DFT results

| Compound | Symmetry | System | Method | Remark | Calculated band gap [eV] | experimental value |
|---|---|---|---|---|---|---|
| hexagonal diamond Si | P63/mmc, #194 | +1.5% uniaxial strain along [11-20], other dimensions held | AM05 | - | 0.20 | unstrained Si (4-layer polytype, P63/mmc): band gap = 1.2 eV (optical transmission) |
| GaB3P4 | P-43m, #215 | - | GLLB-SC | - | 0.62 | - |
| calcium tungsten oxide CaWO4 | I41/amd, #141 | - | r²SCANh | - | 5.64 | - |
| 2H-SiC | P63mc, #186 | +0.5% biaxial strain in the (10-10) plane | GGA-PBE | - | 2.27 | unstrained SiC (2H, P63mc): band gap = 3.3 eV (298 K, indirect, approximate) |
| gallium aluminum arsenide GaAl2As3 | I-4m2, #119 | on the lattice of GaAl2P3 | HSE06@PBE | - | 1.86 | - |
| BeZn2S2Se | P3m1, #156 | +1.5% biaxial strain in the (0001) plane | LDA | - | 1.83 | - |
| B1 NaF | - | +2% uniaxial strain along [111], other dimensions held | GGA-PBEsol | - | 6.00 | unstrained NaF (Fm-3m): band gap = 11.5 eV (approximate) |
| intermetallic WTa2 | P-3m1, #164 | - | GGA-PBEsol | - | 0.00 | - |
| fcc Al | - | at 15 GPa | r²SCAN | - | 0.00 | Al (Fm-3m) at ambient pressure: band gap = 0 eV (a metal, no gap) |
| cubic perovskite LiBaF3 | - | +3% uniaxial strain along [001] | GW (G0W0@PBE) | - | 9.66 | unstrained LiBaF3 (Pm-3m): optical gap = 10.08 eV (single crystal, VUV absorption edge) |
| ZrHfNb2N4 | P-6m2 | - | GGA-PBEsol | - | 0.00 | - |
| HfSiC2 | P3m1, #156 | +3% uniaxial strain along [1-100] | HSE06@PBE | doubtful: the step to a band edge, which was taken from another method's bands, may not hold here | 2.22 | - |
| rocksalt LiBr | Fm-3m, #225 | - | HSE06@PBE | - | 6.29 | band gap = 7.9 eV |
| epsilon-Ni3N | - | - | HSEsol | - | 0.00 | - |
| delta-TiH2 | - | -4.5% biaxial strain in the (001) plane, other dimensions held | LDA | - | 0.00 | unstrained TiH2 (Fm-3m): band gap = 0 eV (metallic, no gap) |
| TiNiSi | F-43m | -1.2% uniaxial strain along [001] | HSE06 | - | 1.02 | - |